First-principles data

SnNb$_{2}$MoS$_{8}$ in P3m1 / HSE06+D3(BJ) / maximum atom-resolved spin moment: 0.643 μ_B
Fe$_{4}$Co$_{3}$(0001) surface in R$\bar{3}$m, 5.7 Å film / PBEsol+DMFT / largest persistent d-electron local moment in the paramagnet: 2.801 μ_B / max. instantaneous d moment: 2.926 μ_B
CdGa$_{2}$GeN$_{4}$ in I$\bar{4}$2m / PBEsol / Debye temperature derived from elastic moduli: 529.4 K
VMo in Pmmn / PET-OMat-S (machine-learned potential) / atomic volume: 14.6 Å3/atom
wurtz-stannite Cu$_{2}$HgSiS$_{4}$, Au$_{Si}$, 1 in 4 / r2SCAN+rVV10 / energy of substitution: 3.45 eV
Hf$_{3}$Zr$_{4}$N$_{7}$ in R3, Cl$_{N}$ (site 2 of 3), 1 in 14 / PBEsol / N(E) within ~0.4 eV of E$_{F}$: 0.340 states/eV per atom
HfTiCu(110) surface in I4mm, 4.3 Å film / r2SCAN+D3(BJ)+SOC / N(E) within ~0.2 eV of E$_{F}$: 1.528 states/eV per atom
Ag$_{5}$Cu$_{3}$ in R$\bar{3}$m, Pd$_{Ag}$ (site 2 of 3), 1 in 20 / r²SCAN / length of lattice vector a: 2.807 Å / unit-cell edge length c: 53.31 Å / average nearest-neighbor distance at the 12-coordinate dopant site: 2.850 Å / ΔV$_{atom}$/V$_{atom}$: -0.599 %
Nb$_{2}$FePd(110) surface in P4/mmm, 7.9 Å film / MACE-MPA-0 (machine-learned potential) / E$_{surf}$: 1.95 J/m²
Au5Ag6Ga in Immm, (001) surface, 11.9 Å film / r²SCAN / N(E) within ~0.2 eV of E$_{F}$: 0.294 states/eV per atom
ZrIr$_{2}$Ni in P4/mmm, Ag$_{Ni}$, 1 in 8 / r²SCAN / length of lattice vector a: 3.952 Å / unit-cell edge length c: 3.815 Å / average nearest-neighbor distance at the 12-coordinate dopant site: 2.810 Å / ΔV$_{atom}$/V$_{atom}$: 1.237 %
Sr$_{6}$SeTe$_{5}$ in C2/m, Bi$_{Te}$ (site 1 of 3), 1 in 15 / mTASK / net μ$_{spin}$ per cell: 0.986 μ_B / maximum atom-resolved spin moment: 0.374 μ_B
InSiTe$_{3}$ in P$\bar{3}$1m, Bi$_{Si}$, 25% Bi / r2SCAN+D3(BJ) / computed energy gap between occupied and unoccupied states: 0.000 eV
BaPdP in P$\bar{6}$m2, neutral V$_{Ba}$, 24-atom cell / PBEsol (remark: doubtful) / N(E) within ~0.4 eV of E$_{F}$: 0.709 states/eV per atom
MgIrZn2 in I-4m2, (100) surface, 5.6 Å film / r²SCAN / vacuum work function: 4.25 eV
Ti$_{5}$V$_{7}$(10$\bar{1}$0) surface in P$\bar{3}$m1, 12.9 Å film / MEAM (force field) / E$_{surf}$: 2.66 J/m²
NbSi$_{4}$C$_{5}$ in I$\bar{4}$m2 / BLYP / N(E) within ~0.4 eV of E$_{F}$: 0.299 states/eV per atom
AlB2-type ZrB$_{2}$, Ga$_{Zr}$, 1 in 8 / r²SCAN / N(E) within ~0.4 eV of E$_{F}$: 0.099 states/eV per atom
LaPt$_{2}$Zn$_{3}$ in P6/mmm, Ag$_{Zn}$, 1 in 18 / LDA / N(E) within ~0.4 eV of E$_{F}$: 0.477 states/eV per atom
Sr2AgBi in Fm-3m, (110) surface, 5.6 Å film / r2SCAN+D4 / electron affinity (EA): 2.79 eV
VPtB(100) surface in Cmcm, 9.3 Å film / HSEsol / computed band gap: 0.00 eV
rutile TiO$_{2}$(001) surface in P4$_{2}$/mnm, 7.4 Å film / r²SCAN / average nearest-neighbour interatomic distance: 1.872 Å / distance between the top and bottom atomic planes of the slab: 5.934 Å / minimum interatomic distance: 1.810 Å
TiCoSn in P6$_{3}$/mmc / MACE-MPA-0 (machine-learned potential) / atomic volume: 15.7 Å3/atom [expt.: TiCoSn (F-43m): volume 18.08 Å³/atom (diffraction)]
Sc$_{6}$Sn$_{2}$N(111) surface in Fm$\bar{3}$m, 20.5 Å film / vdW-DF3-opt2 / N(E) within ~0.2 eV of E$_{F}$: 1.195 states/eV per atom